Calculated properties

Ti3Mo2Si3B [P63/mcm] / PBEsol, Reuss's bound at 300 K / PBEsol-calculated K_Reuss at 300 K: 196.8 GPa
LaB2C2 [No. 140] / PBEsol, Reuss's bound at 300 K / PBEsol-calculated K_Reuss at 300 K: 152 GPa
LuMgCo2B8 [No. 38] / PBEsol, Reuss's bound at 300 K / PBEsol-calculated K_Reuss at 300 K: 207.9 GPa
RbDyO2 [No. 166] / PBEsol, Reuss's bound at 300 K / PBEsol-calculated K_Reuss at 300 K: 82 GPa
SrCaTl14 [P-6m2] / PBEsol, Reuss's bound at 300 K / PBEsol-calculated K_Reuss at 300 K: 30.9 GPa
Mn8Be3B6 [Cmmm] / PBEsol, Reuss's bound at 300 K / PBEsol-calculated K_Reuss at 300 K: 207.1 GPa
PdAg4Zn4In [No. 99] / PBEsol, Reuss's bound at 300 K / PBEsol-calculated K_Reuss at 300 K: 103 GPa
Zr3C2 [Fddd] / PBEsol, Reuss's bound at 300 K / PBEsol-calculated K_Reuss at 300 K: 160.8 GPa
Tm2ZnGa3 [P3m1] / PBEsol, Reuss's bound at 300 K / PBEsol-calculated K_Reuss at 300 K: 79.8 GPa
PrBi [No. 225] / PBEsol, Reuss's bound at 300 K / PBEsol-calculated K_Reuss at 300 K: 53.4 GPa
LuNiCd5 [No. 63] / PBEsol, Reuss's bound at 300 K / PBEsol-calculated K_Reuss at 300 K: 69.8 GPa
Ti4C3N [No. 221] / PBEsol, Reuss's bound at 300 K / PBEsol-calculated K_Reuss at 300 K: 267.5 GPa
NbGa3 [No. 139] / PBEsol, Reuss's bound at 300 K / PBEsol-calculated K_Reuss at 300 K: 130.8 GPa
BeB2C2 [P63/mmc] / PBEsol, Reuss's bound at 300 K / PBEsol-calculated K_Reuss at 300 K: 164.1 GPa
ScNbSnB2 [P3m1] / PBEsol, Reuss's bound at 300 K / PBEsol-calculated K_Reuss at 300 K: 147.2 GPa
ThB2 [P6/mmm] / PBEsol, Reuss's bound at 300 K / PBEsol-calculated K_Reuss at 300 K: 158 GPa
YHgTlPb [No. 47] / PBEsol, Reuss's bound at 300 K / PBEsol-calculated K_Reuss at 300 K: 56 GPa
YbPd [Pm-3m] / PBEsol, Reuss's bound at 300 K / PBEsol-calculated K_Reuss at 300 K: 77.2 GPa; vs experiment: bulk modulus = 47.18 GPa (295 K, high-pressure X-ray diffraction)
MgNiGa [No. 74] / PBEsol, Reuss's bound at 300 K / PBEsol-calculated K_Reuss at 300 K: 102.4 GPa
ScZr5Sn2 [I4/mmm] / PBEsol, Reuss's bound at 300 K / PBEsol-calculated K_Reuss at 300 K: 99.8 GPa
ErBeSi [No. 194] / PBEsol, Reuss's bound at 300 K / PBEsol-calculated K_Reuss at 300 K: 100 GPa
Th5SiBi3 [No. 193] / PBEsol, Reuss's bound at 300 K / PBEsol-calculated K_Reuss at 300 K: 82.9 GPa
Sc3SnB [No. 221] / PBEsol, Reuss's bound at 300 K / PBEsol-calculated K_Reuss at 300 K: 86 GPa
NaTmTl2 [No. 225] / PBEsol, Reuss's bound at 300 K / PBEsol-calculated K_Reuss at 300 K: 41 GPa
LaPt [Fm-3m] / PBEsol, Reuss's bound at 300 K / PBEsol-calculated K_Reuss at 300 K: 81.7 GPa
ErTl3 [No. 221] / PBEsol, Reuss's bound at 300 K / PBEsol-calculated K_Reuss at 300 K: 52.6 GPa
V-phase Sc2AlSi2 / PBEsol, Reuss's bound at 300 K / PBEsol-calculated K_Reuss at 300 K: 103 GPa
Tb4Sb3 [No. 220] / PBEsol, Reuss's bound at 300 K / PBEsol-calculated K_Reuss at 300 K: 70.1 GPa
TaSb [No. 187] / PBEsol, Reuss's bound at 300 K / PBEsol-calculated K_Reuss at 300 K: 132 GPa
Ca3Mg [No. 221] / PBEsol, Reuss's bound at 300 K / PBEsol-calculated K_Reuss at 300 K: 20 GPa
fluorite-type ScH2 [Fm-3m] / PBEsol, Reuss's bound at 300 K / PBEsol-calculated K_Reuss at 300 K: 92 GPa; vs experiment: bulk modulus = 114 GPa
LaB2C4 [No. 51] / PBEsol, Reuss's bound at 300 K / PBEsol-calculated K_Reuss at 300 K: 124.9 GPa